Simulation summary

With r2SCAN, we obtain for ZnAlAsS (space group Cc) a calculated energy band gap of 2.40 eV.

With r2SCAN, we obtain for Si3O4 (space group C2) a calculated energy band gap of 3.63 eV.

With DD-RSH-CAM with spin-orbit coupling, we obtain for SnCd₈Hg₄Mg₃S₁₆ (space group Pm) a calculated energy band gap of 1.34 eV.

Calculations on Ni₃GeSe₂ (space group P6₃/mmc) with r2SCAN yield a calculated energy band gap of 0.00 eV.

Calculations on K3Bi3HfS8 (space group R-3m) with G0W0 with spin-orbit coupling yield a calculated energy band gap of 1.75 eV.

Calculations on V₃NaO₈ (space group P2₁/m) with HSE06 yield a calculated energy band gap of 3.42 eV.

With HSE06, we obtain for Lu₁₆Zr₁₅O₅₅BF (space group Pm) a calculated energy band gap of 5.36 eV.

In the lab, Zn3CdO4 (alloy, P63mc) shows a band gap of 2.46 eV (film, near-band-edge luminescence). With r²SCAN+rVV10, we obtain for Zn₃CdO₄ (space group Cm) a calculated energy band gap of 0.70 eV.